Crystal & Space group & System & Functional & Remark & Computed direct gap E$_g$,dir [eV] & observed \\
\hline
BaSrHfTiO$_6$ & F$\bar{4}$3m & in the BaSrHfZrO$_6$ lattice & DFT (PBE) & - & 2.246 & - \\
SiO$_2$ & C2/c & uniaxial strain ε = +1.5% along [001] & DFT (PBE) & - & 5.526 & unstrained SiO2 (P42/mnm): optical gap = 8.75 eV (single crystal, 290 K, optical absorption threshold) \\
RbAgO & I4/mmm & - & r2SCAN meta-GGA & - & 1.842 & - \\
Pt$_2$Se$_3$S & - & sheet & HSE06@PBE & - & 2.231 & - \\
GaAlN$_2$ & P3m1 & +1.2% (0001) biaxial strain & PBE+D4 & - & 2.266 & - \\
LaAgO$_2$ & P6$_3$/mmc & - & GW (G₀W₀@PBE) & - & 4.220 & - \\
Tl$_2$TiF$_6$ & P$\bar{3}$m1 & in the Cs$_2$TiF$_6$ lattice & DFT (PBEsol) & - & 4.322 & - \\
spinel CdIn$_2$O$_4$ & Fd$\bar{3}$m & +2.4% (001) biaxial strain & AM05 & - & 0.829 & - \\
3C-SiC & - & strained +1.2% in shear between [001] and [110] & GFN1-xTB (tight binding) & - & 3.785 & unstrained SiC (3C, F-43m): smallest direct gap = 5.8 eV (X5v-X1c critical point transition, assigned with band calculation, reflectivity) \\
Ge2STe & Cm & -2% biaxial strain in the (100) plane & GW (G₀W₀@PBE) & - & 0.486 & - \\
Al$_3$PSb$_2$ & Imm2 & - & GW (G₀W₀@PBE) & - & 1.508 & - \\
zinc-blende ZnSe & - & - & PBE0@PBE & - & 2.863 & band gap = 2.58 eV (sphalerite, at Γ) \\
W3MoSe4Te4 & Pm & +2.4% uniaxial strain along [100] & HSE06@PBE & - & 1.365 & - \\
theta-Al$_2$O$_3$ & - & uniaxial strain ε = -1% along [001] & HSE06@PBE & - & 6.800 & unstrained Al2O3 (corundum, R-3c): band gap = 9.1 eV (300 K, normal-incidence specular reflectance) \\
HfZrO4 & Pc & -2.4% uniaxial strain along [001] & HSE06 hybrid DFT & - & 5.890 & - \\
MgZnO2 & R-3m & -1.5% uniaxial strain along [11-20] & PBEsol+D3 & - & 2.403 & MgZnO2 (alloy, P63mc): band gap = 4.5 eV (film) \\
SrCaHfZrO6 & F-43m & - & HSE06 hybrid DFT & - & 5.068 & - \\
ScIn2AlN4 & P-42m & on the lattice of ScGa2AlN4 & HSE03 & - & 3.083 & - \\
Ga$_2$AlAs$_2$Sb & Imm2 & uniaxial strain ε = -2.25% along [100] & HSE06@PBE & - & 1.006 & - \\
delafossite CuAlO2 & R-3m & -0.8% biaxial strain in the (0001) plane & WC & - & 2.626 & - \\
In3GaP4 & P3m1 & +2% uniaxial strain along [1-100] & DFT-LDA & - & 0.166 & In0.75Ga0.25P (P63mc): band gap = 1.6 eV (nanostructure, 10 K, photoluminescence assigned to band-to-band emission) \\
Sn$_3$GeSe$_4$ & Cm & - & rev-vdW-DF2 & doubtful: the gap is so narrow that the bands may be crossed or inverted & 0.066 & - \\
zinc-blende GaAs & F$\bar{4}$3m & - & GW (G₀W₀@PBE) & - & 1.308 & band gap = 1.43 eV (zincblende) \\
Ga3AlN4 & Pmc21 & +3% uniaxial strain along [100], other dimensions held & DFT (PBE) & - & 2.023 & Ga3AlN4 (alloy, P63mc): band gap = 3.95 eV (film, 106 nm, 300 K, spectroscopic ellipsometry) \\
zinc-blende AlP & F$\bar{4}$3m & +1.5% (001) biaxial strain & GW (G₀W₀@PBEsol) & - & 3.733 & unstrained AlP (F-43m): smallest direct gap = 3.62 eV \\
TiSi$_2$O$_6$ & C222 & - & DFT (PBE) & - & 4.285 & - \\
LiNbO$_3$ & C2/m & - & HSE06@PBE & - & 5.614 & LiNbO3 (R3c): smallest direct gap = 4.12 eV (optical absorption) \\
cubic CsO$_4$Cl & F$\bar{4}$3m & +2.4% (001) biaxial strain & PBE0@PBE & - & 7.872 & - \\
Hg$_4$Zn$_4$S$_7$Se & P3m1 & - & HSE06@PBE & - & 1.008 & - \\
Si$_2$GeSn & P$\bar{4}$m2 & -3% [001] uniaxial strain, lateral dimensions fixed & DFT (PBEsol) & doubtful: the gap is so narrow that the bands may be crossed or inverted & 0.104 & - \\
SnO2 & P3121 & - & GW (G₀W₀@PBE) & - & 2.932 & SnO2 (P42/mnm): band gap = 3.5 eV (approximate) \\
GeSi$_2$N$_4$ & Pm & strained +4.5% in shear between [010] and [100] & DFT (PBE) & - & 3.614 & - \\